{"compound": "NbP", "space_group": "P63/mmc", "system": "started as wurtzite", "experiment": "NbP (tetragonal, I41md): density = 6.5 g/cm³ (298 K)", "method": "PBEsol", "calculated density [g/cm^3]": 5.448, "average distance from each atom to its closest neighbor [Å]": 2.429, "length of lattice vector a [Å]": 4.207, "cell length c [Å]": 4.927, "shortest Nb–X distance (X any atom) [Å]": 2.429}
{"compound": "VSn2S6", "space_group": "No. 164", "system": "under an applied pressure of 3 GPa", "method": "rev-vdW-DF2", "spin polarization P close to the Fermi level [%]": 78.20, "largest local spin magnetic moment μ_spin [μ_B]": 1.158}
{"compound": "Pd4GeSi3", "space_group": "Cmc21", "method": "AM05", "enthalpy of formation [eV per atom]": -0.6}
{"compound": "vacancy-ordered double perovskite K2SnCl6", "space_group": "No. 225", "method": "GLLB-SC", "calculated minimum direct energy gap [eV]": 4.686}
{"compound": "In2Ga2S2TeSe", "space_group": "No. 156", "method": "PBE+D3(BJ)", "calculated band gap Eg [eV]": 0.0}
{"compound": "Zr2Fe3Ge", "space_group": "No. 194", "system": "+3% uniaxial deformation along [0001]", "method": "WC", "total magnetic moment per atom [μ_B/atom]": 0.7}
{"compound": "CoCuInSb", "space_group": "No. 31", "system": "(001) plane strained biaxially by +2.4%, remaining dimensions unchanged", "method": "PBE", "average distance from each atom to its closest neighbor [Å]": 2.591, "shortest Sb–X distance (X in the first shell) [Å]": 2.608, "distance from antimony to the furthest atom in its first coordination sphere [Å]": 2.781}
{"compound": "AgCu2Al2", "space_group": "R3m", "method": "PBE", "DOS near EF (about ±0.2 eV) [states/eV per atom]": 0.307}
{"compound": "RbFeF4", "space_group": "No. 123", "system": "(001) plane strained biaxially by +3%, remaining dimensions unchanged", "method": "PBEsol", "total magnetic moment per atom [μ_B/atom]": 0.0}
{"compound": "La2CoCuSb4", "space_group": "No. 115", "system": "+0.75% biaxial strain parallel to (001)", "method": "MACE-MPA-0 (machine-learned potential)", "mean atomic volume [Å^3/atom]": 25}
{"compound": "2H-Ge", "system": "-0.5% uniaxial deformation along [11-20]", "method": "LDA", "total energy per atom referenced to zero strain [meV per atom]": 0.228, "σ (uniaxial, tension positive) [GPa]": -0.700}
{"compound": "CuCl2", "space_group": "Pnnm", "system": "-2% biaxial strain in the (010) plane", "experiment": "unstrained CuCl2 (C2/m): volume = 21.92 Å³/atom (diffraction)", "method": "rev-vdW-DF2", "mean atomic volume [Å^3/atom]": 22}
{"compound": "Zn2STe", "space_group": "P-4m2", "system": "-2.25% biaxial strain in the (110) plane", "method": "GW (G₀W₀@PBE)", "calculated minimum direct energy gap [eV]": 1.579}
{"compound": "chalcopyrite AgAlSe2", "system": "constrained to the AgGaSe2 lattice", "method": "r2SCAN", "remark": "without LO-TO splitting", "ω_max(Γ) [cm^-1]": 356}
{"compound": "LaPbPI2", "space_group": "No. 187", "method": "r2SCAN+rVV10", "calculated density [g/cm^3]": 4.567, "average distance from each atom to its closest neighbor [Å]": 3.100, "length of lattice vector a [Å]": 4.701, "cell length c [Å]": 11.99, "average nearest-neighbor distance at the 3-coordinate La site [Å]": 2.714}
{"compound": "SiSn", "space_group": "P63mc", "system": "+2% uniaxial strain along [1-100], other dimensions held", "method": "PET-MAD-S 1.6 (machine-learned potential)", "frequency of the lowest Γ-point optical mode (negative values denote imaginary frequencies) [cm^-1]": 54.17}
{"compound": "CoNi3Si4", "space_group": "No. 146", "system": "-3% biaxial strain parallel to (0001)", "method": "PBE", "length of lattice vector a [Å]": 6.170, "cell length c [Å]": 7.957, "calculated density [g/cm^3]": 6.597, "average distance from each atom to its closest neighbor [Å]": 2.328, "shortest Ni–X distance (X in the first shell) [Å]": 2.319, "distance from nickel to the furthest atom in its first coordination sphere [Å]": 2.830}
{"compound": "Ga2TeSe", "space_group": "P63mc", "method": "LDA", "hole conductivity effective mass (directional harmonic mean) [mₑ]": 0.130}
{"compound": "RhSbCo2O6", "space_group": "R3", "method": "PBE+U", "total magnetic moment per atom [μ_B/atom]": 0.0}
{"compound": "Fe8Co7Ni", "space_group": "No. 123", "system": "-2% biaxial strain parallel to (001)", "method": "EAM (force field)", "mean atomic volume [Å^3/atom]": 11}
{"compound": "PbTiO3", "space_group": "No. 221", "system": "constrained to the PbHfO3 lattice", "method": "HSE06", "calculated band gap Eg [eV]": 2.8}
{"compound": "TiO2", "space_group": "No. 29", "system": "constrained to the ZrO2 lattice", "experiment": "unstrained TiO2 (anatase, I41/amd): smallest direct gap = 3.98 eV (experiment quoted from earlier work)", "method": "PBE", "calculated minimum direct energy gap [eV]": 2.217}
{"compound": "Al2CoNi", "space_group": "P4/mmm", "method": "PBEsol", "enthalpy of formation [eV per atom]": -0.6}
{"compound": "KSrCO3F", "space_group": "No. 187", "system": "-2% biaxial strain parallel to (0001)", "method": "GLLB-SC", "electron effective mass [mₑ]": 0.65}